With SCAN, we obtain for VLaI₅O₁₆ (space group P2₁/c, #14) a calculated VBM–CBM gap of 1.63 eV.

As measured, ZrGeTe4 (Cmc21) has a band gap of 0.5 eV (photoresponse onset). With evGW0, we obtain for ZrGeTe₄ (space group Cmc2₁, #36) (on the r2SCAN+rVV10 structure) a calculated VBM–CBM gap of 0.84 eV.

When CdCr2S4 (Fd-3m) is measured, the optical gap is 1.57 eV (spinel, optical measurements). Calculations on cadmium thiochromite thiospinel (on the r2SCAN structure) with HISS yield a calculated VBM–CBM gap of 2.49 eV.

As measured, LaRhO3 (Pnma) has a band gap of 1.35 eV. With G₀W₀@PBE, we obtain for perovskite lanthanum rhodium oxide (on the r2SCAN structure) a calculated VBM–CBM gap of 1.21 eV.